Simulation summary

Crystal, Space group, System, measured, Method, Remark, Result
ordered Cd0.5Zn0.5Te, "R3m, No. 160", "biaxial ε∥ = -1.5%, (0001) plane", -, PBEsol, -, energy difference ΔE with respect to the unstrained lattice 3.413 meV per atom; mean in-plane normal stress in the tension-positive convention -1.221 GPa
B2NAs, "P-3m1, No. 164", -, -, LDA, -, mean atomic volume 11.3 A^3/atom
CsCl-type iron monoaluminide, -, "biaxial ε∥ = +1%, (001) plane", unstrained FeAl (Pm-3m): ordered moment 0 μB (for Fe), PBEsol, -, electronic DOS in a window of about ±0.2 eV centered on the Fermi energy 1.138 states/eV per atom; avg. Fermi velocity vF 2.970 10⁵ m/s; spin polarisation in the vicinity of the Fermi level -76.96 %; largest local spin magnetic moment μ_spin 0.774 Bohr magnetons
ScNaTe2, "I4/mcm, No. 140", -, -, PBE, -, mean atomic volume 31.8 A^3/atom
Fe5Mn3, "Cmm2, No. 35", at 3 GPa, -, PBEsol, -, mean atomic volume 10.6 A^3/atom
ordered Hf0.6Zr0.4C, "R-3m, No. 166", strained +5.4% in shear between [0001] and [1-100], -, PBEsol, -, mean distance to the closest neighbouring atom 2.255 Å; shortest Hf–neighbor distance in the first coordination shell 2.249 Å; first-shell Hf bond distance (max.) 2.339 Å
Zn2SeS, P3m1, -, -, r²SCAN, -, ΔHf -0.90 eV per atom
indium monotelluride (InTe), -, nanosheet, -, LDA, without LO-TO splitting, ω_max(Γ) 212 1/cm
cubic perovskite barium ruthenate, "Pm-3m, No. 221", under uniaxial strain of -1% in the [111] direction, "unstrained BaRuO3 (3C cubic perovskite, Pm-3m): saturation moment per atom 0.16 μB", PBEsol, doubtful, total magnetic moment per atom 0.22 μ_B/atom
SnHfSe4, -, nanosheet, -, HSEsol, -, EA 6.21 eV
NiSi2, Fm-3m, -1.2% biaxial strain in the (001) plane, -, MACE-MPA-0 (machine-learned potential), -, energy difference ΔE with respect to the unstrained lattice 2.323 meV per atom; mean in-plane normal stress in the tension-positive convention -2.317 GPa
HfVPtSe6, P3m1, -2% biaxial strain in the (11-20) plane, -, PBE+D3(BJ), -, electronic DOS in a window of about ±0.2 eV centered on the Fermi energy 0.313 states/eV per atom; spin polarisation in the vicinity of the Fermi level 59.56 %; largest local spin magnetic moment μ_spin 1.344 Bohr magnetons; energy difference ΔE with respect to the unstrained lattice 5.110 meV per atom; mean in-plane normal stress in the tension-positive convention -1.974 GPa